crystal  space group  system  observed  theory  V/N [Å^3/atom]
zirconium nitride  P63/mmc  input structure in space group P63mc  ZrN (Fm-3m): volume = 11.99 Å³/atom (diffraction)  MACE-MPA-0 (machine-learned potential)  13